Co3PtCu in R3m, at 7.5 GPa | r²SCAN | relative volume change -3.348 %
AlBaO3 in Pm-3m | GGA-PBEsol | B_0 151 GPa
V3N in P6322 | r²SCAN | volume 11 A^3/atom
Mn2FeSi in P4/mmm | GGA-PBEsol | softest optical mode frequency at q = 0 (negative if unstable) 234.2 cm⁻¹
S8Sn3Ta in P-3m1, -0.5% biaxial strain parallel to (0001) | r²SCAN+D3(BJ) | volume 22 A^3/atom
C5H8Te3 in C2/c, at 2 GPa | r²SCAN+D3(BJ) | hole effective mass m_h* harmonically averaged over directions 0.776 m₀
CrN2W in Cm | GGA-PBEsol | a-axis length 4.909 Å | b-axis lattice constant 2.875 Å | lattice parameter c 5.508 Å | crystallographic density D_x 11.79 g/cm3 | mean nearest-neighbour (NN) spacing 2.091 Å | lattice parameter β (conventional cell) 107.1 degrees
Cu5Rh in Cmmm | PET-OMat-S (machine-learned potential) | formation enthalpy 0.0 eV per atom
HfFeBC in P4/nmm | GAM (remark: not the ground state; doubtful) | formation enthalpy -0.2 eV per atom
Fe2Ni5Pt in Cmmm | PBEsol+DMFT | largest local d moment surviving at long times in the paramagnet 2.585 μB | largest instantaneous d-shell magnetic moment 2.791 μB
alpha-PbO2 in Pbcn, -0.8% uniaxial strain along [001] | GGA-PBEsol | volume 14 A^3/atom; vs lab value: unstrained PbO2 (Pbcn): volume = 13.49 Å³/atom (diffraction)
Cu7Ni5 in P3m1, 1.5 GPa | GGA-PBEsol | a-axis length 2.477 Å | lattice parameter c 24.44 Å | crystallographic density D_x 9.441 g/cm3 | mean nearest-neighbour (NN) spacing 2.462 Å | shortest Ni nearest-neighbour distance 2.432 Å | longest Ni–X distance (X = first-shell neighbor) 2.490 Å
O6Pb2SnZr in P4/mmm | r²SCAN | median energy of optical transitions 6.475 eV
LaO12Sb2Sn2Y in P31m | r²SCAN | hole effective mass m_h* harmonically averaged over directions 2.913 m₀
Pt7Ge in Fm-3m, -2% uniaxial strain along [110] | r²SCAN | volume 15 A^3/atom
CCr2Ta in Cmmm | PET-OMat-S (machine-learned potential) | formation enthalpy -0.1 eV per atom
SiSn in P6_3mc | B3LYP | theoretical minimum direct energy gap 1.345 eV
Fe2Mg2OTe3 in P-4m2, spins up-down-up-down | GGA-PBEsol | mean nearest-neighbour (NN) spacing 2.351 Å
Al2Ni3Zn in P4/mmm | GGA-PBEsol | volume 12 A^3/atom
GeSe2 (germanium(IV) selenide) in I-42d, +0.8% biaxial strain parallel to (001) | LAK | hole effective mass m_h* harmonically averaged over directions 0.549 m₀ | strain energy per atom 0.136 meV/atom | average in-plane stress (tensile positive) 0.152 GPa
IrTi2 in I4/mcm, with the lattice vectors of Zr2Ir | GGA-PBEsol | density of electronic states g(E) within roughly 0.2 eV on either side of the Fermi level 1.317 states/eV per atom
Xe (xenon) in Fm-3m | r²SCAN+D3(BJ) | theoretical minimum direct energy gap 6.943 eV; vs lab value: Xe (fcc, Fm-3m): band gap = 9.3 eV
Sn (elemental tin) in C2/m | LDA | density of electronic states g(E) within roughly 0.2 eV on either side of the Fermi level 0.040 states/eV per atom
BInIr2 in Cmcm | MS1 | density of electronic states g(E) within roughly 0.2 eV on either side of the Fermi level 0.301 states/eV per atom